| formula | space group | functional | C$_{33}$ [GPa] | C$_{44}$ [GPa] | C$_{66}$ [GPa] | experiment |
|---|---|---|---|---|---|---|
| hcp Co | P63/mmc | rVV10 | 412 | 95.0 | 95.0 | C33 358.1 GPa (hcp, single crystal, 298 K), C44 75.5 GPa (single crystal, 300 K), C66 70.6 GPa (hexagonal, single crystal, 298 K) |
| MnSiO$_3$ clinopyroxene | - | RPBE | 124 | 34.2 | 16.2 | - |
| Ta$_4$AlC$_3$ MAX phase | - | PBE | 415 | 140 | 162 | - |
| δ′-LiAl$_3$ | - | rev-vdW-DF2 | 132 | 37.6 | 37.6 | - |
| CuCrO2 | R-3m | HSEsol | 523 | 29.0 | 86.8 | C33 470 GPa (experimental value quoted from Aktas et al.) |
| B1 RbF | - | PBE | 48.6 | 10.6 | 10.6 | C44 9.1 GPa (rock salt, single crystal) |
| cubic V$_3$Si | - | revPBE+D3 | 290 | 83.3 | 83.3 | C44 80.99 GPa (A15, single crystal, 298 K) |
| spinel Ge$_3$N$_4$ | - | r2SCAN+rVV10 | 410 | 245 | 245 | - |